Calculated properties

PBEsol predicts that monoclinic P3Sb in Pm has a density of 4.447 g/cm³, a mean distance to the nearest neighbour of 2.362 Å, a lattice constant a of 4.004 Å, a lattice constant b of 3.686 Å, a lattice constant c of 5.476 Å and a β of the conventional cell of 97.34 °. PBE predicts that Sn2SbVO6 in Pmm2 (remark: doubtful: it includes the strain energy of another functional's geometry) has a formation energy of -1.35 eV per atom. PBE predicts that orthorhombic Ir3RhO8 in Cmmm has a volume of 10.8 Å³ per atom. PBE gives α-MgH2 in P42/mnm (P = 8 GPa) a volume of 9.0 Å³ per atom. As measured, MgH2 (P42/mnm) at ambient pressure has a volume of 10.27 Å³/atom (diffraction). PBEsol gives monoclinic Sn4S2TeSe in Pm (P = 3 GPa) a longest distance from Se to its first shell of neighbours of 2.769 Å and a change in volume of -6.963 %. r2SCAN predicts that HfWO5 in I4mm has a mean electron effective mass of 0.48 electron masses. MACE-MPA-0 (machine-learned potential) predicts that rhombohedral ordered Sn0.2Ge0.2Si0.6 in R3m has a shear modulus (Hill average) of 31.12 GPa, a Young's modulus (Hill average) of 81.68 GPa, an elastic constant C11 of 117.2 GPa, an elastic constant C12 of 49.39 GPa, an elastic constant C13 of 46.90 GPa and an elastic constant C33 of 133.4 GPa. PBE gives tetragonal Ni2CoRuSi8 in P4/mmm a lattice constant a of 5.524 Å, a lattice constant c of 5.381 Å, a density of 5.077 g/cm³ and a mean distance to the nearest neighbour of 2.342 Å.